Simulation summary

Experiment gives RuO2 (P42/mnm) a volume of 10.46 Å³/atom (diffraction). revTPSS gives RuO2 (P42/mnm) an atomic volume of 10.5 Å³ per atom.

In the lab, EuKSiS4 (P21) shows a volume of 24.64 Å³/atom (170 K, diffraction). optB88-vdW predicts that EuKSiS4 (P21, #4) has an atomic volume of 25.1 Å³ per atom.

Experimentally, PbTe (Fm-3m) has a volume of 33.61 Å³/atom (298 K, diffraction). BEEF-vdW gives rock-salt lead telluride (Fm-3m, #225) an atomic volume of 36.6 Å³ per atom.

In experiments on ZnO (P63mc), the volume is 11.90 Å³/atom (293 K, diffraction). PBE+D3 predicts that zinc oxide has an atomic volume of 12.1 Å³ per atom.

When ZnB12O24H10 (P21/c) is measured, the volume is 8.94 Å³/atom (296 K, diffraction). MS2 predicts that ZnB12O24H10 (P21/c, #14) has an atomic volume of 9.0 Å³ per atom.

r2SCAN+D3 predicts that Sr2Bi2O5 (Pnma) has an atomic volume of 18.6 Å³ per atom.

Measurements on ZnS (P63mc) find a volume of 19.81 Å³/atom (diffraction). HSEsol predicts that 2H-zinc sulfide has an atomic volume of 19.3 Å³ per atom.

In experiments on TlI (Pm-3m), the volume is 36.99 Å³/atom (diffraction). rev-vdW-DF2 predicts that cubic thallium iodide has an atomic volume of 37.2 Å³ per atom.

Experimentally, Ag2RbSbS4 (P3221) has a volume of 26.49 Å³/atom (diffraction). revPBE+D3 gives Ag2RbSbS4 (P3221, #154) an atomic volume of 25.8 Å³ per atom.

When AlN (P63mc) is measured, the volume is 10.43 Å³/atom (diffraction). revTPSS gives wurtzite AlN (P63mc) an atomic volume of 10.5 Å³ per atom.

r2SCAN-L predicts that 1T-vanadium diselenide has an atomic volume of 21.6 Å³ per atom.

In the lab, TlSe (I4/mcm) shows a volume of 28.02 Å³/atom (diffraction). AM05 predicts that tetragonal thallium monoselenide has an atomic volume of 28.5 Å³ per atom.

In experiments on TbInO3 (P63cm), the volume is 14.14 Å³/atom (273 K, diffraction). AM05 gives h-terbium indate an atomic volume of 14.0 Å³ per atom.

Experimentally, TlAgSe2 (P-31m) has a volume of 28.01 Å³/atom (diffraction). vdW-DF-cx predicts that TlAgSe2 (thallium silver selenide) (P-31m, #162) has an atomic volume of 27.6 Å³ per atom.

In experiments on ZrSe3 (P21/m), the volume is 23.74 Å³/atom (diffraction). vdW-DF2 gives ZrSe3 (P21/m) an atomic volume of 27.1 Å³ per atom.

Experimentally, BaHo2ZnO5 (Pnma) has a volume of 13.85 Å³/atom (diffraction). HSE06 hybrid DFT predicts that BaHo2ZnO5 (Pnma) has an atomic volume of 13.6 Å³ per atom.